Simulation summary

According to DFT (PBE), CsCu2Br3 (space group Cmcm) (-1.2% (001) biaxial strain) has a volume per atom of 32.0 Å³/atom. In experiments on unstrained CsCu2Br3 (Cmcm), the volume is 29.52 Å³/atom (diffraction).
According to LAK, Hf2SnSiO8 (space group I-4m2) (+3% (001) biaxial strain) has an E_strained − E_unstrained of 21.51 meV atom⁻¹ and a mean in-plane stress σ∥ (positive = tensile) of 9.689 GPa.
At the DFT (PBE) level, Ba2TiSnO6 (space group P4/mmm) (under 9 GPa) shows a volume change of -5.217 %.
According to PET-MAD-S 1.6 (machine-learned potential), rock-salt BaS (space group Fm-3m) (+2% uniaxial strain along [001]) has a volume per atom of 33.5 Å³/atom. In experiments on unstrained BaS (Fm-3m), the volume is 32.58 Å³/atom (diffraction).
At the DFT (PBE) level, WVAs2Cl2 (space group P-6m2) (at 4 GPa) shows a calculated Eg of 0.00 eV.
According to DFT-LDA, GaAlN2 (space group P4/mmm) (+1.6% biaxial strain in the (001) plane, other dimensions held) has an E_strained − E_unstrained of 7.928 meV atom⁻¹ and a mean in-plane stress σ∥ (positive = tensile) of 8.707 GPa.
According to revPBE, Hf2ZrNbO8 (space group Pmm2) (remark: doubtful: it includes the strain energy of another functional's geometry) has a formation enthalpy of -2.93 eV per atom.
According to DFT-LDA, GaScO3 (space group R32) (remark: doubtful: it includes the strain energy of another functional's geometry) has a formation enthalpy of -3.01 eV per atom.